As measured, AgSbO3 (Fd-3m) has a band gap of 2.3 eV (powder, spectroscopic ellipsometry). Within r2SCAN+rVV10, ilmenite AgSbO3 is found to have a computed direct gap E_g^dir of 0.62 eV.